Calculated properties

Compound	Space group	Case	Theory	Remark	Result	experiment
chalcopyrite AgGaS<sub>2</sub>	#122	biaxial ε<sub>∥</sub> = -0.8%, (110) plane	HSE06	-	length of lattice vector a 5.763 Å; cell parameter along the c axis 10.37 Å; density 4.663 g/cm3; mean nearest-neighbour (NN) spacing 2.350 Å; shortest S–neighbor distance in the first coordination shell 2.282 Å; longest S bond length in the first coordination shell 2.566 Å	unstrained AgGaS2 (I-42d): a = 5.757, c = 10.304 Å (X-ray diffraction); unstrained AgGaS2 (chalcopyrite, I-42d): density 4.72 g/cm³ (X-ray)
Al<sub>4</sub>BN<sub>4</sub>Sb	#160	at 1 GPa	PET-OMAD-S (machine-learned potential)	-	V/N 12.0 Å³ per atom	-
Cu<sub>2</sub>Mn<sub>2</sub>TeO<sub>6</sub>	#12	-	r2SCAN	not the ground state	theoretical band gap E<sub>g</sub> 0.00 eV	-
Ta5Rh	Cmmm	+3% uniaxial strain along [100], other dimensions held	HSE03	-	density of electronic states g(E) within roughly 0.2 eV on either side of the Fermi level 0.624 states/eV per atom; total energy per atom referenced to zero strain 14.03 meV/atom; stress along the uniaxial loading direction (positive for tension) 8.355 GPa	-
Sc<sub>2</sub>RhCu	#225	-	PET-OMAD-S (machine-learned potential)	-	polycrystalline P-wave velocity 5.082 km/s; transverse sound velocity v<sub>t</sub> of the polycrystalline aggregate 2.482 km/s; Debye temperature from elastic wave velocities 327.2 K	-
AmS<sub>2</sub>	#11	-	HISS	not the ground state	net magnetization 0.02 Bohr magnetons per atom	-
ordered Ba<sub>0.5</sub>Sr<sub>0.5</sub>PbZnN<sub>2</sub>	#38	-	PBEsol	without LO-TO splitting	top zone-centre optical mode 724 cm⁻¹	-
Ba2TiNbO6	P4/mmm	+3.38% shear strain between [100] and [001]	AM05	-	density of electronic states g(E) within roughly 0.2 eV on either side of the Fermi level 0.202 states/eV per atom; total energy per atom referenced to zero strain 4.925 meV/atom; shearing stress (τ) 3.568 GPa	-
ordered CrSeCl<sub>0.5</sub>I<sub>0.5</sub>	#25	biaxial ε<sub>∥</sub> = +2%, (001) plane	r2SCAN+SOC	-	largest single-site spin moment (m<sub>max</sub>) 3.184 Bohr magnetons; maximum absolute m<sub>orb</sub> over all atomic sites 0.020 Bohr magnetons	-
Ca<sub>3</sub>In<sub>2</sub>Ge<sub>4</sub>	#12	-	MS-B86bl	doubtful: it includes the strain energy of another functional's geometry	formation enthalpy -0.41 eV atom⁻¹	-
Cd<sub>2</sub>Mg<sub>4</sub>Se<sub>3</sub>S<sub>3</sub>	#1	-	r2SCAN	-	density 3.604 g/cm3; mean nearest-neighbour (NN) spacing 2.497 Å; length of lattice vector a 7.165 Å; b-axis lattice constant 7.175 Å; cell parameter along the c axis 7.184 Å; average of the 4 shortest interatomic distances from the Mg site 2.503 Å	-
LuNi<sub>2</sub>	#227	at the lattice parameters of ScNi<sub>2</sub>	HSE06	-	lowest zone-center optical phonon frequency (negative if imaginary) 126.5 cm⁻¹	-
Mg<sub>2</sub>RuCu	#123	biaxial ε<sub>∥</sub> = +3%, (110) plane	PBEsol	-	density of electronic states g(E) within roughly 0.2 eV on either side of the Fermi level 0.474 states/eV per atom; Fermi velocity averaged over the Fermi surface 4.267 10⁵ m/s; total energy per atom referenced to zero strain 14.31 meV/atom; average in-plane stress (tensile positive) 5.169 GPa	-
Pb<sub>3</sub>Zn<sub>2</sub>CdS<sub>3</sub>Se<sub>3</sub>	#8	-	PBEsol	doubtful	electron effective mass m* 0.75 m_0	-
GdTe<sub>2</sub>	#129	under uniaxial strain of +2% in the [001] direction	PBEsol	-	length of lattice vector a 4.370 Å; cell parameter along the c axis 9.024 Å; density 7.950 g/cm3; mean nearest-neighbour (NN) spacing 3.174 Å; shortest Gd–neighbor distance in the first coordination shell 3.216 Å; longest Gd bond length in the first coordination shell 3.284 Å	-
Co<sub>2</sub>AuAl<sub>4</sub>	#44	-	r2SCAN	-	Debye temperature from elastic wave velocities 377.3 K	-